Calculated properties

formula  symmetry  theory  atomic volume [A^3/atom]  observed
orthorhombic LaTaO4  -  SevenNet-0 (machine-learned potential)  14.1  volume = 13.61 Å³/atom (diffraction)
C54 TiGe2  Fddd, #70  PET-OMAD-S (machine-learned potential)  15.5  volume = 15.97 Å³/atom (diffraction)
KSc2NbO6  C2/m, #12  MACE-MPA-0 (machine-learned potential)  13.0  -
Zr2TaIr  Cmmm, #65  r²SCAN  19.0  -
LiYPdPb  F-43m  BEEF-vdW  20.4  -
PtCuIn4  I422, #97  r²SCAN  19.9  -
LiGePSe  R3m, #160  HSE06  21.4  -
LuInSi2O7  C2  PET-OMAD-S (machine-learned potential)  12.4  -